First-principles data

| Formula | Space group | Case | lab value | Theory | Remark | Result |
|---|---|---|---|---|---|---|
| Co₂SrBaO₆ | P4/mmm | initial space group P4/m | - | PBEsol | - | energy of formation -1.73 eV per atom |
| 3R-GaAgO₂ | - | +0.75% (0001) biaxial strain | unstrained GaAgO2 (Pna21): volume = 13.59 Å³/atom (293 K, diffraction) | PBEsol | - | volume 12.1 Å³ per atom |
| C₇H₄F₂Se | P2₁/m | - | - | r2SCAN+D3(BJ) | doubtful | mean electron mass 1.65 electron masses |
| NiPt₆Fe | P4/mmm | -2% (001) biaxial strain | - | EAM (force field) | - | energy relative to the unstrained cell 9.178 meV/atom; mean in-plane stress, positive in tension -5.350 GPa |
| CuPtCo₄ | Pmm2 | - | - | r2SCAN | - | energy of formation -0.02 eV per atom |
| Co4PtAl5 | P4/mmm | - | - | SevenNet-l3i5 (machine-learned potential) | - | volume 12.2 Å³ per atom |
| HgAgS | Ima2 | - | - | PBEsol+D3(BJ) | - | computed smallest direct gap 1.038 eV |
| Co5CuAl6 | Cmmm | - | - | PBEsol+DMFT | - | largest lasting moment of a d shell in the paramagnet 0.267 μB; largest instantaneous moment of a d shell 1.327 μB; mass enhancement of the quasiparticles 1.468 |